Calculated properties

At the PET-MAD-S 1.6 (machine-learned potential) level, Ag2ZnSiO4 (Pc, monoclinic) shows a volume of 13 Å³ per atom. As measured, it has a volume of 12.98 Å³/atom (diffraction).
According to PBEsol, Ca2Co2CSi (C2/m) has a volume of 17 Å³ per atom.
At the MACE-MPA-0 (machine-learned potential) level, dicalcium silicate (Ca2SiO4) (C2/c, monoclinic) shows a volume of 14 Å³ per atom. In experiments on Ca2SiO4 (P21/c), the volume is 12.32 Å³/atom (diffraction).
According to PBEsol, CsRb2InBr3Cl (Pm) (+0.8% biaxial strain in the (001) plane) has a volume of 39 Å³ per atom.
At the vdW-DF3-opt1 level, C2F4 (P21/c) (at 3 GPa) shows a volume of 10 Å³ per atom.
At the PET-OMat-S (machine-learned potential) level, ordered SnTe0.75Se0.25 (C2, monoclinic) shows a volume of 32 Å³ per atom.
According to r2SCAN, Rb2AcBiS4 (P2/m, monoclinic) (at 4 GPa) has a volume of 28 Å³ per atom.
At the r2SCAN level, Hf2Ti2O (P4/mmm, tetragonal) (+2% uniaxial strain along [110]) shows a volume of 16 Å³ per atom.
According to vdW-DF2, Au2AgZn (P4mm, tetragonal) has a volume of 19 Å³ per atom.
At the r²SCANh level, LaNbAl4 (F-43m, cubic) shows a volume of 19 Å³ per atom.
At the r²SCAN+D4 level, AuSb (Cmcm, orthorhombic) shows a volume of 24 Å³ per atom.
At the r²SCAN+D4 level, B3 beryllium selenide (at 5 GPa) shows a volume of 16 Å³ per atom.
At the r²SCAN+SOC level, Sr2Mg2PdPtSi4 (C222, orthorhombic) shows a volume of 20 Å³ per atom.
According to r2SCAN, Al3As2Sb (I-4m2, tetragonal) (+1.5% biaxial strain in the (110) plane) has a volume of 25 Å³ per atom.
At the OFR2 level, Ti2TaMo3 (Cmmm, orthorhombic) (+2% uniaxial strain along [100]) shows a volume of 16 Å³ per atom.
At the LDA level, silver aluminum sulfide (AgAlS2) (P3m1, trigonal) shows a volume of 17 Å³ per atom. In experiments on AgAlS2 (P3m1), the volume is 18.14 Å³/atom (diffraction).